Computed values

kosmochlor (CrNaO₆Si₂) / rVV10 / bulk modulus: 121 GPa; vs experiment: bulk modulus 127.5 GPa (single crystal, single-crystal X-ray P-V data to 9.28 GPa)
rock-salt EuSe / vdW-DF-cx / bulk modulus: 50 GPa; vs experiment: bulk modulus 52 GPa (cubic)
B1 FRb / LDA / bulk modulus: 38 GPa; vs experiment: bulk modulus 26.2 GPa
B2 AgLa / vdW-DF-cx / bulk modulus: 59 GPa; vs experiment: bulk modulus 48.9 GPa (270 K, from measured elastic constants)
F₃MnNa [Pnma, no. 62] / r²SCANh / bulk modulus: 69 GPa
jadarite (B₃HLiNaO₈Si) / r²SCAN0 / bulk modulus: 59 GPa
Be3Mn4Si3O12S [P-43n] / HSE06+D3 (remark: D3 may have made this false) / bulk modulus: 128 GPa; vs experiment: bulk modulus 111 GPa (helvite, single crystal, single-crystal compression)
hexagonal B₂Re / BLYP / bulk modulus: 309 GPa; vs experiment: bulk modulus 383 GPa (hexagonal B2Re type, 295 K, resonant ultrasound spectroscopy)
stibnite S₃Sb₂ / PBEsol / bulk modulus: 30 GPa; vs experiment: bulk modulus 26.9 GPa
rock-salt TaC [Fm-3m] / PBEsol / bulk modulus: 346 GPa; vs experiment: bulk modulus 283 GPa (rock salt, single crystal, from measured single-crystal elastic constants)
Ba [Im-3m, no. 229] / revPBE+D3 / bulk modulus: 9 GPa; vs experiment: bulk modulus 10 GPa
hcp Tc [P6₃/mmc, no. 194] / AM05 / bulk modulus: 329 GPa; vs experiment: bulk modulus 281 GPa (hcp, polycrystal, 298 K)
CsCl-type AlFe / r2SCAN / bulk modulus: 110 GPa; vs experiment: bulk modulus 152 GPa
zircon-type HoO₄V / PBEsol, Reuss's bound at 300 K, on the crystal relaxed again in that / bulk modulus: 138 GPa; vs experiment: bulk modulus 143 GPa (powder, high-pressure X-ray diffraction in argon)
NbSe3 [P21/m] / HSEsol / bulk modulus: 35 GPa
thenardite-type Cd₂O₄Si / vdW-DF2, Reuss's bound, as under hydrostatic pressure / bulk modulus: 98 GPa; vs experiment: bulk modulus 119.5 GPa (by diffraction, on a single crystal)
scheelite F₄LiLu / vdW-DF3-opt2 / bulk modulus: 90 GPa; vs experiment: bulk modulus 85 GPa (scheelite, 298 K, Birch-Murnaghan fit, synchrotron powder XRD)
hexagonal InN / BEEF-vdW / bulk modulus: 115 GPa; vs experiment: bulk modulus 125.5 GPa (wurtzite, X-ray diffraction)
beta-B₂HfO₅ / revPBE / bulk modulus: 208 GPa; vs experiment: bulk modulus 223 GPa (single crystal, synchrotron single-crystal X-ray diffraction in a diamond anvil cell)
sillenite Bi₁₂O₂₀Si / PBE0 / bulk modulus: 59 GPa; vs experiment: bulk modulus 63 GPa (powder, synchrotron X-ray diffraction under pressure)
cubic Mg₂Sn / r²SCAN+D3 / bulk modulus: 48 GPa; vs experiment: bulk modulus 41.3 GPa (Voigt average from measured stiffnesses)
1T-S₂Sn / r²SCAN+D4, Reuss's bound, as under hydrostatic pressure / bulk modulus: 23 GPa; vs experiment: bulk modulus 27.9 GPa
zinc-blende AlAs [F-43m] / r²SCANh / bulk modulus: 78 GPa; vs experiment: bulk modulus 77 GPa (zincblende)
NbRh₃ [Pm-3m, no. 221] / revPBE / bulk modulus: 242 GPa